Computed values

ordered CsGeI1.5Br1.5 (No. 8) | PET-OMat-S+D3(BJ) (machine-learned potential) | average volume per atom 39.6 Å3/atom
Ni3SiW2 Laves phase(10-10) surface, 4.1 Å thin film | DFT (PBE) | mean nearest-neighbour (NN) spacing 2.361 Å | height difference between the highest and lowest nuclei in the film 2.665 Å | minimum atomic pair distance r_min 2.310 Å
ordered PbZr0.5Ti0.5O3 (No. 99) | DFT (PBEsol) | static εr 134.3; vs expt.: PbZr0.5Ti0.5O3 (tetragonal perovskite, mainly c-axis oriented, slight rhombohedral content, P4mm): static permittivity = 250 (film, along c, 300 K, LCR meter)
RbNaF2 (P4/mmm), (110) surface, 5.3 Å film | DFT (PBEsol) | specific surface energy 0.10 J m⁻²
As3GaIn2(11-20) surface (No. 156), 10.7 Å thin film | DFT-LDA | specific surface energy 0.63 J m⁻²
ordered Cd0.75Zn0.25O(010) surface (No. 12), 4.9 Å thin film | DFT (PBE) (remark: doubtful: the gap is so narrow that the bands may be crossed or inverted) | theoretical smallest direct gap 0.076 eV; vs expt.: bulk Cd0.75Zn0.25O (alloy, Fm-3m): optical gap = 2.8 eV
MgTe3Zn2 (No. 156) | r2SCAN+D3(BJ) | theoretical maximum gap around the Fermi energy 1.893 eV | theoretical energy separation between the highest filled and lowest empty states 1.893 eV
ordered Zn0.25Cd0.75Te0.5Se0.5 (No. 35) | DFT (PBEsol) | direction-averaged hole mass mh (harmonic mean) 0.159 m0 | ΔE_mix vs. P-43m ZnCd3Te4 and P-43m ZnCd3Se4 15.87 meV per atom
ordered CaHf0.5Zr0.5S3 (No. 146), arsenic-on-sulfur substitution (site 2 of 2), 1 in every 18 substituted | DFT (PBE) | length of lattice vector a 6.819 Å | lattice constant c 18.00 Å | avg. dopant–NN distance (4 neighbors) 2.900 Å | volumetric strain based on volume per atom 1.179 %
CuO2Sr(001) surface (No. 63), 8.0 Å thin film | optB86b-vdW | valence band maximum below the vacuum level 4.17 eV
Mo2NbTe8W (No. 187) | PET-MAD-S 1.6 (machine-learned potential) (remark: doubtful: it includes the strain energy of another functional's geometry) | ΔE_mix vs. P-6m2 WMoTe4 and P-6m2 NbMoTe4 1.114 meV per atom
CoFe2(010) surface (No. 69), 4.0 Å thin film | DFT (PBE) | magnetic moment 2.43 Bohr magnetons per atom